First-principles data

When Pd6Au5Ag [#10] is calculated with PET-MAD-S 1.6 (machine-learned potential), the mean atomic volume is 16.3 Å³ per atom. When Ag2AuNTe4 [#113] is calculated with vdW-DF3-opt1, the mean atomic volume is 26.7 Å³ per atom. We ran r2SCAN on CaCuO2 [#63] and found that its mean atomic volume is 12.5 Å³ per atom. In experiments on CsPbBr3 (Pnma), the volume is 39.83 Å³/atom (diffraction). We ran PET-OMAD-S (machine-learned potential) on CsPbBr3 [#63] and found that its mean atomic volume is 37.1 Å³ per atom. We ran r2SCAN on YCu2Si2 [#139] and found that its mean atomic volume is 15.6 Å³ per atom. We ran PET-OMat-S (machine-learned potential) on Mn4AlGa3Ge4 [#107] and found that its mean atomic volume is 15.1 Å³ per atom. When TiAg4 [#87] is calculated with SevenNet-l3i5 (machine-learned potential), the mean atomic volume is 17.6 Å³ per atom. When Cd2Hg3S2Se3 [#8] is calculated with r2SCAN, the mean atomic volume is 27.9 Å³ per atom. We ran HSE06 on InAl3SbAs3 [#25] and found that its mean atomic volume is 25.7 Å³ per atom. In experiments on SrTeO4 (Pbcn), the volume is 15.40 Å³/atom (295 K, diffraction). We ran HSE06 on SrTeO4 [#13] and found that its mean atomic volume is 14.6 Å³ per atom. When SnGe2 [#74] is calculated with r2SCAN, the mean atomic volume is 26.7 Å³ per atom. Experimentally, LaCrO3 (R-3c) has a volume of 11.79 Å³/atom (diffraction). When LaCrO3 [R-3c] is calculated with PBEsol (remark: not the ground state), the mean atomic volume is 11.5 Å³ per atom. When Zn2Ge2AsSb3 [C2] is calculated with PET-OMat-S (machine-learned potential), the mean atomic volume is 28.0 Å³ per atom. We ran PBEsol on Fe7Ga3 [#12] and found that its mean atomic volume is 11.7 Å³ per atom. When ScNi2Pt2Au [Imm2] is calculated with PBEsol, the mean atomic volume is 14.7 Å³ per atom. We ran r2SCAN on Tl2SeI4 [#139] and found that its mean atomic volume is 42.4 Å³ per atom. We ran r2SCAN on Ir8Pd [I4/mmm] and found that its mean atomic volume is 14.4 Å³ per atom. We ran r2SCAN on Ca2Cu3Ge [#194] and found that its mean atomic volume is 17.4 Å³ per atom. When Sc4RhCu2Ga [#166] is calculated with PBEsol, the mean atomic volume is 16.9 Å³ per atom. We ran MACE-MPA-0 (machine-learned potential) on Ti2MoAl [#123] and found that its mean atomic volume is 16.3 Å³ per atom. When CaSn2Bi2 [#63] is calculated with PET-MAD-S 1.6 (machine-learned potential) (remark: doubtful: it relaxed to a cell whose proportions differ from the given one's by over 8%), the mean atomic volume is 29.7 Å³ per atom. We ran PET-MAD-S 1.6 (machine-learned potential) on AuCu2In4 [C2/m] and found that its mean atomic volume is 20.7 Å³ per atom. We ran PET-OMAD-S (machine-learned potential) on NbV5 [#10] and found that its mean atomic volume is 13.7 Å³ per atom. As measured, BaSO4 (Pnma) has a volume of 14.44 Å³/atom (293 K, diffraction). We ran HSE06 on baryte (BaSO4) and found that its mean atomic volume is 14.7 Å³ per atom. When Cs4BaCaCl4IBr3 [Amm2] is calculated with PBEsol, the mean atomic volume is 40.9 Å³ per atom. When InGaAs2 [#123] is calculated with MS-B86bl, the mean atomic volume is 21.2 Å³ per atom. We ran PET-OMAD-S (machine-learned potential) on CuPtCo2O4 [#10] and found that its mean atomic volume is 9.8 Å³ per atom. When Pt2PdTe3Se3 [#157] is calculated with HSE06+D3(BJ), the mean atomic volume is 20.8 Å³ per atom. We ran PET-OMat-S (machine-learned potential) on Nb3VCr2Co2 [#107] and found that its mean atomic volume is 14.1 Å³ per atom. When TaNbWSi6 [#42] is calculated with r2SCAN+D3(BJ)-ATM, the mean atomic volume is 14.0 Å³ per atom. When Ba2Sr2N2FBr [#10] is calculated with SevenNet-0+D3(BJ) (machine-learned potential), the mean atomic volume is 24.1 Å³ per atom. We ran PET-MAD-S 1.6 (machine-learned potential) on Sc6As3Sb2Bi [#12] and found that its mean atomic volume is 23.1 Å³ per atom.